DFT results

- Mg3Al2GeO8 (No. 8), neutral aluminum on the magnesium site (Al_Mg) (site 3 of 3), 28-atom cell: hybrid DFT (HSE06) theoretical largest energy gap near the Fermi level 3.842 eV, theoretical E_gap (HOMO-LUMO) 0.000 eV
- Hf3Fe2In (P4/mmm), neutral In vacancy, 24-atom cell, from the pure elements: MS-B86bl (remark: doubtful: it includes the strain energy of another functional's geometry) formation energy 2.48 eV
- RuIr2Co (No. 123): DFT (PBEsol) lattice parameter along the a axis 2.665 angstrom, lattice parameter c 7.306 angstrom, theoretical density 17.42 g/cm3, mean nearest-neighbour (NN) spacing 2.603 angstrom, shortest interatomic distance 2.582 angstrom
- MnPd5Ga (No. 123), silver replacing palladium (Ag_Pd) (12-fold site), 1 in 20: DFT (PBEsol) ΔE_sub 0.10 eV
- (110)-oriented Zn2SnO4 surface (No. 65), 4.8 Å film: hybrid DFT (HSE06) ionization potential 7.09 eV [experiment: Zn2SnO4 (Fd-3m): ionisation energy = 7.94 eV]
- Os2SiGe (No. 4): DFT (PBEsol) (remark: doubtful: two programs disagree under PBEsol) extinction coefficient k at 589 nm 2.034
- Cs2PdS2 (No. 71), phosphorus replacing sulfur (P_S), 1 in 14: hybrid DFT (HSE06) theoretical largest energy gap near the Fermi level 1.220 eV, theoretical E_gap (HOMO-LUMO) 1.220 eV, total magnetization of the cell 1 μ_B, maximum site-projected spin moment 0.362 μ_B
- ZrTiS2Se2 (No. 10): r2SCAN+D3(BJ) Hill-averaged shear modulus GH 26.44 GPa, E_VRH 64.32 GPa, Poisson's ratio from the Hill-averaged bulk and shear moduli 0.216
- KCuTe (P-6m2): hybrid DFT (HSE06) theoretical direct band gap 1.616 eV, hole eff. mass (directional harmonic avg.) 0.290 m₀
- Cu21Si2Ge (Immm): DFT (r2SCAN) average DOS within approximately ±0.4 eV of the Fermi level 0.268 states/eV per atom, energy of mixing ΔE_mix (reference states: Cu7Si and Cu7Ge, both in space group Fm-3m) -0.721 meV atom⁻¹
- Ca3SiO4Br2 (P-1), (010) surface, 14.6 Å film: DFT (PBEsol) surface formation energy 0.48 J/m2
- SrSnO3 (No. 20), neutral strontium vacancy (V_Sr) (5-fold site), 40-atom cell: hybrid DFT (HSE06) theoretical E_gap (HOMO-LUMO) 2.297 eV, total magnetization of the cell 2 μ_B, maximum site-projected spin moment 0.558 μ_B
- (100)-oriented Y3GeC surface (No. 63), 7.4 Å film: DFT (r2SCAN) mean nearest-neighbour (NN) spacing 2.438 angstrom, film thickness (nucleus to nucleus) 5.911 angstrom, shortest interatomic distance 2.259 angstrom
- Y6Ge2BiTe3 (No. 12), neutral yttrium vacancy (V_Y) (next to 3 Ge and 3 Te), 36-atom cell: DFT (PBEsol) (remark: doubtful: it relaxed to a cell whose proportions differ from the given one's by over 8%) average DOS within approximately ±0.4 eV of the Fermi level 0.299 states/eV per atom
- Pd4Si, thin (101)-oriented layer, about 9 Å thick: vdW-DF2 average DOS within approximately ±0.2 eV of the Fermi level 0.424 states/eV per atom
- YAlO3 (No. 62): DFT (PBEsol) theoretical electronic band gap 5.65 eV
- Zr2Ti2Se5Te3 (P1), neutral Zr vacancy (next to 4 Se and 2 Te), 36-atom cell: HSE06+D3(BJ) average DOS within approximately ±0.4 eV of the Fermi level 0.224 states/eV per atom
- Sb10Se3 (No. 166), neutral selenium vacancy (V_Se) (3-fold site), 52-atom cell: r2SCAN+D3(BJ) average DOS within approximately ±0.4 eV of the Fermi level 0.216 states/eV per atom
- Pd2CuAl3 (P4/mmm): hybrid DFT (HSE06) theoretical electronic band gap 0.00 eV
- Mn3WO6 (No. 146): hybrid DFT (HSE06) lattice parameter along the a axis 5.314 angstrom, lattice parameter c 14.10 angstrom [experiment: a = 5.323, c = 14.059 Å (Ni3TeO6-type, 290 K, hexagonal setting, combined synchrotron X-ray and neutron powder Rietveld refinement)]
- AlB2, thin (11-20)-oriented layer, about 8 Å thick: DFT (r2SCAN) average DOS within approximately ±0.2 eV of the Fermi level 0.179 states/eV per atom
- AgCuHgGeS4 (No. 82), platinum replacing copper (Pt_Cu), 1 in 4: hybrid DFT (HSE06) theoretical largest energy gap near the Fermi level 0.242 eV, theoretical E_gap (HOMO-LUMO) 0.000 eV
- FePd2Cu, thin (100)-oriented layer, about 8 Å thick ({110} on the underlying tetragonal axes): DFT (LDA) vacuum work function 4.89 eV
- HfTi3C2N2 (Pmmm), O substituting for N (next to 2 Hf and 4 Ti), 12.5% O: DFT (r2SCAN) lattice parameter along the a axis 3.109 angstrom, unit-cell parameter b 4.329 angstrom, lattice parameter c 6.229 angstrom, ⟨dNN⟩ (dopant site, 6-fold coordination) 2.295 angstrom, per-atom volume change ΔV/V0 0.276 %
- (110)-oriented Pt4AuCu surface (No. 123), 7.8 Å film: hybrid DFT (HSE06) average DOS within approximately ±0.2 eV of the Fermi level 0.587 states/eV per atom
- CoNi5 (No. 123): PBEsol+SOC total magnetic moment per atom 0.80 μB per atom
- ZrTa2WC4 (R3m), (11-20) surface, 7.9 Å film: HSE03 average DOS within approximately ±0.2 eV of the Fermi level 0.340 states/eV per atom
- YRhAu2 (No. 139), neutral yttrium on the gold site (Y_Au), 36-atom cell: DFT (PBEsol) average DOS within approximately ±0.4 eV of the Fermi level 0.338 states/eV per atom
- Al (P4132), (001) surface, 5.2 Å film: mBEEF (remark: doubtful: it includes the strain energy of another functional's geometry) surface formation energy 0.89 J/m2 [experiment: Al (Fm-3m): mean surface energy = 1.14 J/m² (in ultra high vacuum or helium)]
- GeNb2SiSb2 (P-4m2): hybrid DFT (HSE06) average DOS within approximately ±0.4 eV of the Fermi level 0.172 states/eV per atom
- Eu2SO6 (No. 15), neutral interstitial hydrogen atom (H_i), 36-atom cell, from the pure elements: hybrid DFT (HSE06) (remark: doubtful: it includes the strain energy of another functional's geometry) formation energy 0.41 eV
- Sc3PdAg3O8 (C2/m), neutral Sc vacancy (site 2 of 2), 30-atom cell: TPSSh (remark: doubtful: the moment doesn't fit the electron count, so bands are partly filled on this k-mesh) theoretical largest energy gap near the Fermi level 0.286 eV, theoretical E_gap (HOMO-LUMO) 0.000 eV, total magnetization of the cell 2 μ_B, maximum site-projected spin moment 0.633 μ_B